Crystal & Space group & System & Method & Remark & Result & observed \\
\hline
AlIn$_{4}$P$_{3}$Sb$_{2}$ & R3m & - & DFT-PBEsol & - & theoretical VBM–CBM gap 0.00 eV & - \\
La-Ag-Mg-In compound La$_{2}$Ag$_{4}$MgIn & P4/mmm & - & r²SCAN+rVV10 & - & theoretical VBM–CBM gap 0.00 eV & - \\
strontium germanate (SrGeO$_{3}$) & R32 & - & r²SCAN+rVV10 & - & formation enthalpy -2.21 eV per atom & - \\
zinc blende gallium(III) phosphide & - & +2.4% biaxial strain in the (001) plane & DFT-PBE & doubtful & static relative permittivity 13.5 & unstrained GaP (cubic, F-43m): static permittivity 11.1 \\
Pb2TeO5 & C2/c & - & DFT-PBEsol & - & m$_{e}$* 0.48 m_0 & - \\
marcasite-type ruthenium diantimonide & Pnnm & +2% biaxial strain in the (001) plane & DFT-PBEsol & - & volume per atom 21.6 Å3/atom & unstrained RuSb2 (Pnnm): volume 21.05 Å³/atom (diffraction) \\
quartz (silicon dioxide) & P3$_{2}$21 & -1.2% uniaxial strain along [0001] & SevenNet-l3i5+D3(BJ) (machine-learned potential) & - & energy relative to the unstrained structure 0.579 meV atom⁻¹; longitudinal stress in uniaxial tension (+) or compression (−) -1.209 GPa & - \\
CN$_{3}$V$_{4}$ & Cmmm & on the lattice of Nb4CN3 & DFT-PBEsol & - & density of states N(E) averaged over approximately E$_{F}$ ± 0.2 eV 0.965 states/eV per atom; largest on-site spin moment 0.000 μ_B & - \\
Cu3Au-type Ni$_{3}$Pt & - & - & EAM (force field) & - & bulk modulus 211 GPa & - \\
Sn3WO8 & P2 & - & CHGNet 0.3.0 (machine-learned potential) & - & lowest q = 0 optical phonon frequency ν$_{opt}$ (minus sign if imaginary) 79.25 1/cm & - \\
ZrSn2S6 & C2/m & -2.25% biaxial strain in the (001) plane, other dimensions held & HSE06@PBE & - & theoretical lowest direct band-gap energy E$_{dir}$ 2.240 eV & - \\
O$_{6}$Si$_{2}$Zr & C2 & - & DFT-PBE & - & volume per atom 15.9 Å3/atom & - \\
perovskite yttrium chromite & - & +2.4% shear strain between [100] and [001] & PBE+U & not the ground state & net magnetic moment μ 0.60 μB per atom & - \\
rubidium silver selenide Rb$_{5}$AgSe$_{3}$ & P$\bar{6}$2m & - & DFT-PBE & - & lattice parameter along the a axis 9.291 angstrom; c-axis length 5.129 angstrom; mass density 3.343 g/cm^3; average nearest-neighbor distance ⟨d$_{NN}$⟩ 3.103 angstrom & - \\
gallium aluminum arsenide GaAl$_{5}$As$_{6}$ & Pmm2 & - & PBE+D3 & - & theoretical lowest direct band-gap energy E$_{dir}$ 1.513 eV & - \\
W-Ir-Pt compound W$_{2}$IrPt & Pmm2 & - & DFT-PBE & - & Poisson's ratio (Hill) 0.263; v$_{L}$ (polycrystal) 5.226 km s⁻¹; speed of sound (shear waves, polycrystal) 2.963 km s⁻¹; Debye temperature from elastic constants 394.8 K & - \\